Simulation summary

1. rutile TaO2 (P4_2/mnm): GGA-PBEsol density of states within about 0.2 eV of the Fermi energy 0.411 states/eV per atom
2. Al7Ga2P3As6 (Cm), -3% uniaxial strain along [100]: PET-OMAD-S (machine-learned potential) V/N 21.7 A^3/atom
3. W2Ag (Fmmm): GGA-PBE longest W–neighbour distance in the first coordination sphere 3.278 Å
4. Ga5AlP3As3 (Cm), +2% uniaxial strain along [100]: GGA-PBEsol longest Ga–neighbour distance in the first coordination sphere 2.460 Å, mean transverse normal strain -0.582 %
5. stishovite (SiO2) (P4_2/mnm): r²SCAN+D4 (remark: doubtful: it includes the strain energy of another functional's geometry) E − E(C2221) 88.57 meV atom⁻¹
6. H2FeO2, freestanding sheet, -1% biaxial strain in its plane: LDA (remark: without LO-TO splitting) top zone-centre optical mode 3566 cm-1
7. VNbO4 (Cmmm), +2% biaxial strain in the (010) plane, other dimensions held: GGA-PBEsol magnetic moment 0.31 μ_B/atom
8. ZrNiSi2 (Pmn2_1): GGA-PBE calculated band gap 0.00 eV
9. InN: r²SCAN+D3(BJ) (remark: without LO-TO splitting) top zone-centre optical mode 581 cm-1; vs experimental value: InN (F-43m): highest zone-centre phonon 457 cm⁻¹ (film, Raman scattering)
10. Hf3ZrSe8 (C2/m), +2% biaxial strain in the (100) plane: PET-OMat-S+D3(BJ) (machine-learned potential) V/N 25.0 A^3/atom
11. simple cubic Sb: GGA-PBE density of states within about 0.2 eV of the Fermi energy 0.502 states/eV per atom, mean Fermi velocity ⟨vF⟩ 15.60 10⁵ m/s
12. 2H-Si: SCC-DFTB (tight binding) V/N 20.4 A^3/atom; vs experimental value: Si (Fd-3m): volume 20.02 Å³/atom (diffraction)
13. ZrTi3O8 (P2): LDA calculated band gap 2.63 eV
14. ordered CdS0.5Se0.5 (Pmc2_1): GGA-PBEsol lattice parameter a 4.218 Å, cell length b 7.304 Å, lattice parameter c 6.876 Å, mass per unit volume 5.266 g cm⁻³, mean nearest-neighbour distance 2.555 Å
15. KF (Fm-3m), +2% uniaxial strain along [001], other dimensions held: GGA-PBEsol mean nearest-neighbour distance 2.655 Å, shortest K–X distance (X in the first shell) 2.655 Å, longest K–neighbour distance in the first coordination sphere 2.708 Å
16. Ga2InBAs4 (Pm), +3.6% biaxial strain in the (001) plane: GGA-PBEsol calculated band gap 0.00 eV